DFT results

r2SCAN+rVV10 run on Ba4 Hf3 O10 [I4/mmm, No. 139] finished: volume = 15.3 Å³ per atom
r2SCAN+rVV10 run on Ba3 Ga3 N5 [C2/c, No. 15] finished: volume = 17.2 Å³ per atom; vs measured: volume 17.38 Å³/atom (293 K, diffraction)
r2SCAN run on MnGaSn [I4/mmm] finished: volume = 18.9 Å³ per atom
r2SCAN run on Mn1 O4 Pd1 [Fdd2, No. 43] finished: volume = 9.8 Å³ per atom
r2SCAN run on Y5AlTe4 [I4/m] finished: volume = 29.2 Å³ per atom
r2SCAN run on Ge1 Mn1 Sc1 [P-62m, No. 189] finished: volume = 17.3 Å³ per atom
r2SCAN run on B4 Hf1 Nb1 [Immm, No. 71] finished: volume = 9.6 Å³ per atom
r2SCAN+rVV10 run on Bi2 Cl1 Nd1 O4 [P4/mmm, No. 123] finished: volume = 17.2 Å³ per atom; vs measured: volume 17.16 Å³/atom (diffraction)
r2SCAN run on Al3 Fe2 [I4/mmm, No. 139] finished: volume = 12.4 Å³ per atom
vdW-DF3-opt2 run on 1T-MoS2 finished: volume = 17.4 Å³ per atom; vs measured: MoS2 (R3m): volume 17.68 Å³/atom (diffraction)
r2SCAN+rVV10 run on Mg1 Se3 Zn2 [Imm2, No. 44] finished: volume = 23.6 Å³ per atom
r2SCAN run on Ge2 Li3 Ni4 [P-3m1, No. 164] finished: volume = 11.4 Å³ per atom
optB86b-vdW run on pilsenite (Bi4Te3) [R-3m] finished: volume = 34.6 Å³ per atom; vs measured: volume 34.22 Å³/atom (diffraction)
r2SCAN run on Sc5ZrCo4 [P4/mmm] finished: volume = 17.9 Å³ per atom
PBEsol run on eta-carbide-type Zr3Zn3O finished: volume = 15.4 Å³ per atom
r2SCAN run on B6 Nb1 Ta4 [Cmmm, No. 65] finished: volume = 10.7 Å³ per atom